Computed values

compound, space group, functional, mean atomic volume [A^3/atom], experiment
monoclinic gallium(II) telluride, -, vdW-DF2, 35, volume 29.94 Å³/atom (diffraction)
Cs2AgSbCl6 double perovskite, Fm-3m, PBEsol, 30, "volume 30.32 Å³/atom (213 K, diffraction)"
zirconium tin carbide MAX phase, -, revPBE+D3, 17, -
NaCl-type yttrium antimonide, -, "r2SCAN+rVV10, at 300 K with vibrations", 30, volume 29.28 Å³/atom (diffraction)
fluorite-type praseodymium dihydride, -, AM05, 14, volume 13.80 Å³/atom (diffraction)
calcium zinc oxysulfide, P6_3mc, r2SCAN+D4, 17, -
holmium orthovanadate, I4_1/amd, B3LYP, 13, volume 12.98 Å³/atom (diffraction)
rutile-type nickel(II) fluoride, -, PBEsol, 11, volume 11.11 Å³/atom (diffraction)
rock-salt cesium hydride, -, revPBE, 36, volume 32.40 Å³/atom (diffraction)
demicheleite-(I) (bismuth sulfide iodide), -, LAK, 35, volume 29.62 Å³/atom (diffraction)
iron(II) chromite, Fd-3m, rVV10, 11, volume 10.50 Å³/atom (diffraction)
rubidium titanyl arsenate, Pna2_1, r2SCAN+D3, 15, "volume 14.90 Å³/atom (295 K, diffraction)"
CdCsDySe3, Cmcm, PBE0, 32, "volume 31.00 Å³/atom (153 K, diffraction)"
MoSi2-type Hf2Cu, I4/mmm, HSE06, 19, volume 18.64 Å³/atom (diffraction)
copper iron selenide, P-42m, rVV10, 21, CuFeSe2 (P-42c): volume 21.12 Å³/atom (diffraction)
rock-salt NaCl, Fm-3m, r2SCAN, 22, "volume 22.43 Å³/atom (298 K, diffraction)"